First-principles data

## RbAgF3 (Pm-3m), started as I4/mcm
SevenNet-0 (machine-learned potential) results
E_f: -1.8 eV/atom

## Ca5Fe2Ge2 (Pbam)
GGA-PBE results
lattice parameter a: 7.281 Å
cell length b: 14.61 Å
c: 4.184 Å

## NbRu2Ti (P4/mmm), -0.75% uniaxial strain parallel to [110]
GGA-PBEsol results
V/N: 15 Å3/atom

## NbP2Ta (Cc)
HSEsol results
remark: doubtful: it includes the strain energy of another functional's geometry
ΔE relative to the Pc configuration: -0.003 meV/atom

## NbO6Sr2Zr (I4/m)
SCAN results
remark: doubtful: it includes the strain energy of another functional's geometry
E_f: -3.4 eV/atom

## BrNTi (Cmmm), under 6 GPa pressure
GGA-PBE results
lattice parameter a: 6.409 Å
cell length b: 9.346 Å
c: 3.131 Å
ρ_calc: 5.021 g/cm3
average nearest-neighbour interatomic distance: 2.152 Å
mean distance between the Ti site and its first-shell neighbors: 1.989 Å

## CuGaO6Zn4 (P2/m)
GGA-PBEsol results
V/N: 10 Å3/atom

## CoFePd2 (Pmmm)
SevenNet-0 (machine-learned potential) results
E_f: 0.0 eV/atom

## Ge7Sn5 (P3), +3.6% shear, axes [0001] and [11-20]
GGA-PBEsol results
density of states N(E) averaged over approximately EF ± 0.4 eV: 0.137 states/eV per atom

## Hf8N5 (P-4m2), +3.6% uniaxial strain parallel to [001]
PET-OMat-S (machine-learned potential) results
V/N: 15 Å3/atom

## rock-salt MgS (Fm-3m)
optB88-vdW results
V/N: 18 Å3/atom
expt.: volume = 17.61 Å³/atom (diffraction)

## LuNbS6, 2D form, +3% in-plane uniaxial strain perpendicular to the shortest lattice vector, other dimensions fixed
GGA-PBEsol results
average nearest-neighbour interatomic distance: 2.306 Å
thickness excluding van der Waals radii: 6.066 Å
shortest bond length from Nb to its first coordination sphere: 2.485 Å
distance from Nb to its farthest first-shell neighbor: 2.697 Å